DFT results

## chalcopyrite AgInSe2 (space group I-42d), -4.5% uniaxial strain along [110], other dimensions held
GAM results
remark: without LO-TO splitting
highest zone-center phonon frequency: 190 cm⁻¹
experiment: unstrained AgInSe2 (I-42d): highest zone-centre phonon = 219 cm⁻¹ (single crystal, polarised far-infrared reflectivity at room temperature)

## tetragonal AlKSiO<sub>4</sub> (space group No. 82), ε<sub>biax</sub> = +2.4% in the (110) plane
r²SCAN results
remark: without LO-TO splitting
highest zone-center phonon frequency: 1027 cm⁻¹

## orthorhombic ordered InSe<sub>0.5</sub>S<sub>0.5</sub> (space group No. 31)
PET-MAD-S 1.6 (machine-learned potential) results
formation energy: -0.68 eV per atom

## Ti4ZnInO2 (space group P-6m2)
SOGGA results
calculated band gap: 0.00 eV

## orthorhombic InPt<sub>3</sub> (space group No. 65)
rev-vdW-DF2 results
formation energy: -0.27 eV per atom

## monoclinic Rb<sub>2</sub>GeF<sub>2</sub>Cl<sub>4</sub> (space group No. 12)
GGA-PBEsol results
remark: without LO-TO splitting
highest zone-center phonon frequency: 570 cm⁻¹

## 2H-SnS<sub>2</sub> (space group No. 164)
SCAN+rVV10 results
volume: 23.1 Å³ per atom

## trigonal ordered Hg<sub>0.5</sub>Cd<sub>0.5</sub>S<sub>0.75</sub>Se<sub>0.25</sub> (space group No. 156)
r²SCAN results
volume: 26.6 Å³ per atom

## Cu7Si (space group Fm-3m), +1% uniaxial strain along [110], other dimensions held
GGA-PBEsol results
remark: without LO-TO splitting
highest zone-center phonon frequency: 284 cm⁻¹

## rhombohedral Al<sub>2</sub>CaB<sub>2</sub>O<sub>7</sub> (space group No. 155), P = 8 GPa
r2SCAN+D4 results
volume: 12.2 Å³ per atom

## YLu2ScO6 (space group P1)
GGA-PBEsol results
remark: doubtful
hole mass (harmonic mean over directions): 1.591 m_e

## trigonal RhLi<sub>2</sub>O<sub>2</sub>F (space group No. 164)
GGA-PBEsol results
volume: 9.1 Å³ per atom

## monoclinic K<sub>4</sub>HClBr<sub>2</sub> (space group No. 10)
r²SCAN results
volume: 32.0 Å³ per atom

## tetragonal CdAg<sub>2</sub>GeTe<sub>4</sub> (space group No. 82)
HSE results
volume: 32.5 Å³ per atom

## orthorhombic AlGa<sub>3</sub>P<sub>3</sub>N (space group No. 38)
GGA-PBEsol results
remark: without LO-TO splitting
highest zone-center phonon frequency: 461 cm⁻¹

## trigonal CSi<sub>3</sub> (space group No. 156)
HSE results
density of states within about 0.4 eV of the Fermi level: 0.111 states/eV per atom

## VNbC2 (space group I41/amd)
BEEF-vdW results
volume: 10.2 Å³ per atom

## tetragonal PbSrS<sub>2</sub> (space group No. 123)
LDA (VWN) results
calculated band gap: 0.75 eV

## cubic In<sub>4</sub>Co (space group No. 221)
GGA-PBEsol results
remark: without LO-TO splitting
highest zone-center phonon frequency: 289 cm⁻¹

## Sr2MgN6C6O6 (space group R-3)
GGA-PBEsol results
elastic constant C13: 27.46 GPa
elastic constant C33: 81.68 GPa
elastic constant C44: 15.25 GPa
Poisson's ratio (Hill average): 0.275
longitudinal speed of sound in a polycrystal: 5.940 km/s
transverse speed of sound in a polycrystal: 3.309 km/s

## AgNCO (space group Cmcm)
TPSSh results
calculated smallest direct gap: 3.096 eV

## trigonal FeV<sub>2</sub> (space group No. 164), P = 2.5 GPa
PBEsol+SOC results
density of states within about 0.2 eV of the Fermi level: 0.613 states/eV per atom

## rhombohedral Sc<sub>4</sub>Pb<sub>3</sub>O<sub>9</sub> (space group No. 148)
GGA-PBEsol results
remark: doubtful
mean electron effective mass: 0.41 electron masses

## cubic ordered AlW<sub>0.5</sub>Mo<sub>0.5</sub> (space group No. 225)
optB86b-vdW results
lowest optical phonon at the zone centre (negative if imaginary): 98.79 cm⁻¹